Calculated properties

tin ditelluride (P63mc); LDA; B0: 49 GPa
ordered Ge0.75Sn0.25 (C2/m); PBEsol; formation energy from the elements: 0.07 eV atom⁻¹
yttrium orthoaluminate (I4/mcm); r2SCAN; formation energy from the elements: -3.60 eV atom⁻¹ [lab value: YAlO3 (perovskite, Pnma): formation enthalpy = -1813.4 kJ/mol, or -3.7589 eV/atom (298 K)]
Al2GaInO6 (Cm), -1% isotropic strain within the (010) plane; r2SCAN; V/N: 10.7 A^3/atom
B20 nickel monosilicide, uniaxial strain ε = +1.2% along [001]; PBEsol; N(E) within ~0.2 eV of EF: 0.327 states/eV per atom; strain energy: 0.642 meV/atom; axial stress under uniaxial loading (tensile positive): 1.249 GPa
Sr2BaO3 (P-3m1); PBEsol; frequency of the lowest Γ-point optical mode (negative values denote imaginary frequencies): 65.43 1/cm; ⟨ε∞⟩: 4.059; polarization-averaged long-wavelength refractive index: 2.015; optical anisotropy Δn (ne − no): -0.003
wurtzite boron nitride, +2.4% (0001) biaxial strain, out-of-plane dimension fixed; GW (G0W0 from PBE); calculated lowest direct bandgap: 9.750 eV [lab value: BN (hexagonal (h-BN), P63/mmc): smallest direct gap = 6.45 eV (film, doped, 300 K, photocurrent excitation spectroscopy)]
BiSbSe3, sheet, -2% biaxial strain in its plane; PBEsol; valence band maximum below the vacuum level: 5.42 eV
LaCa2CP (P4mm), -0.75% isotropic strain within the (001) plane; r2SCAN; length of lattice vector a: 4.580 angstrom; unit-cell parameter c: 6.063 angstrom; calculated density: 3.421 g/cm³; average nearest-neighbour interatomic distance: 2.481 angstrom; shortest bond length from La to its first coordination sphere: 2.247 angstrom; distance from lanthanum to the furthest atom in its first coordination sphere: 2.247 angstrom
NiFe4 (Fmmm); PET-OMat-S (machine-learned potential); formation energy from the elements: 0.00 eV atom⁻¹
InBN2 (P-4m2), uniaxial strain ε = +1% along [110]; GW (G0W0 from PBE); calculated lowest direct bandgap: 1.403 eV
ordered HgS0.5Se0.5 (P63mc); PET-MAD-S 1.6 (machine-learned potential); V/N: 27.9 A^3/atom
Mg2ScGa3O8 (Cm), +0.75% biaxial strain in the (001) plane; PBE; length of lattice vector a: 17.18 angstrom; b: 3.310 angstrom; unit-cell parameter c: 5.657 angstrom; calculated density: 4.477 g/cm³; average nearest-neighbour interatomic distance: 1.974 angstrom; shortest bond length from Ga to its first coordination sphere: 1.886 angstrom
fluorite-type Ga2Pt; PBE; V/N: 18.1 A^3/atom [lab value: volume = 17.21 Å³/atom (diffraction)]
gallium(III) selenide (R-3c), under an applied pressure of 1 GPa; PBE; calculated band-gap energy: 0.00 eV [lab value: Ga2Se3 (phase not stated) at ambient pressure: band gap = 2.0 eV]
Zn2SeTe (P3m1), -0.75% biaxial strain in the (11-20) plane; LDA; frequency of the lowest Γ-point optical mode (negative values denote imaginary frequencies): 42.32 1/cm